Cu2LaYS4 (space group I-4m2)
functional: DFT (PBEsol)
electron effective mass m*: 1.06 m₀

trigonal BaMnWO6 (space group P312, #149)
functional: BEEF-vdW
atomic volume: 15.0 Å^3/atom

rhombohedral Pb2Lu2ZnW2O12 (space group R-3, #148), on the lattice of Pb2La2ZnW2O12
functional: DFT (PBEsol)
calculated minimum direct band gap: 2.656 eV

trigonal Mn2Co3Zn (space group P-3m1, #164)
functional: r2SCAN meta-GGA
magnetization M: 1.44 μ_B/atom

enargite-type Cu3PSe4
functional: PET-OMat-S (machine-learned potential)
atomic volume: 21.0 Å^3/atom
experiment: volume = 20.39 Å³/atom (diffraction)

tetragonal Cs2RuCl5Br (space group I4mm, #107), -1.5% uniaxial strain along [100]
functional: AM05
magnetization M: 0.22 μ_B/atom

cubic In2CoSn (space group F-43m, #216)
functional: DFT (PBEsol)
ΔE_f: 0.46 eV/atom

tetragonal HfNi2Si2 (space group I4/mmm, #139), +0.5% uniaxial strain along [110]
functional: SG4
atomic volume: 13.3 Å^3/atom

trigonal TiSn3S8 (space group P3m1, #156), -1% uniaxial strain along [1-100]
functional: r²SCAN+D3(BJ)
a: 3.579 Å
unit cell dimension c: 23.69 Å
theoretical density: 4.148 g/cm3
average nearest-neighbor distance ⟨d_NN⟩: 2.519 Å
shortest center-to-vertex distance in the Ti coordination polyhedron: 2.453 Å
maximum first-shell Ti–neighbour separation r_max: 2.468 Å

tetragonal SrSnO3 (space group I4/mcm, #140), at 3 GPa
functional: DFT-LDA
atomic volume: 12.8 Å^3/atom
experiment: SrSnO3 (Pnma) at ambient pressure: volume = 13.13 Å³/atom (diffraction)

tetragonal FeCuGa2 (space group P4/mmm, #123)
functional: DFT-LDA
remark: doubtful: it includes the strain energy of another functional's geometry
ΔE_f: -0.13 eV/atom

orthorhombic CuBiO2 (space group Pma2, #28), at 10 GPa
functional: rev-vdW-DF2
atomic volume: 13.0 Å^3/atom

monoclinic Ag4Al3GaTe8 (space group Cm, #8), -4.5% uniaxial strain along [001]
functional: DFT (PBEsol)
atomic volume: 29.7 Å^3/atom

Ru2AgCu3 (space group Amm2), -1.5% uniaxial strain along [001]
functional: HSE06 hybrid DFT
mean density of states in a window of roughly ±0.2 eV centred on E_F: 0.620 states/eV per atom
strain energy: 1.558 meV atom⁻¹
uniaxial tensile stress (negative in compression): -2.375 GPa

rhombohedral SnIn2Se4 (space group R-3m, #166)
functional: PET-OMat-S (machine-learned potential)
remark: doubtful: it includes the strain energy of another functional's geometry
ΔE_f: -0.47 eV/atom

hexagonal Ti2AlN (space group P63/mmc, #194), +1.5% biaxial strain in the (11-20) plane
functional: DFT (PBEsol)
atomic volume: 13.2 Å^3/atom

orthorhombic IrCo2PtSi4 (space group Pmmm, #47)
functional: revTPSS
calculated band gap E_g: 0.00 eV

triclinic Mg4CdHgSe6 (space group P1, #1)
functional: BLYP+D3
remark: doubtful: it includes the strain energy of another functional's geometry
ΔE_f: -1.22 eV/atom

Tl4CdHgSi2S8 (space group P-42m)
functional: DFT (PBEsol)
atomic volume: 23.7 Å^3/atom

orthorhombic Cu5Ni3 (space group Cmmm, #65)
functional: optB88-vdW
mean density of states in a window of roughly ±0.2 eV centred on E_F: 0.887 states/eV per atom

rhombohedral Cs3K2AgSb2 (space group R-3m, #166), -2.4% biaxial strain in the (10-10) plane
functional: AM05
electron effective mass m*: 0.18 m₀

A15 Mo3Pt (space group Pm-3n, #223)
functional: HSE06 hybrid DFT
mean density of states in a window of roughly ±0.2 eV centred on E_F: 0.554 states/eV per atom

orthorhombic Zr3Ti3C2N4 (space group Pmm2, #25)
functional: PET-OMAD-S (machine-learned potential)
ΔE_f: -1.61 eV/atom

orthorhombic Pb2Cd2S3Se (space group Pmm2, #25)
functional: SCAN
atomic volume: 30.8 Å^3/atom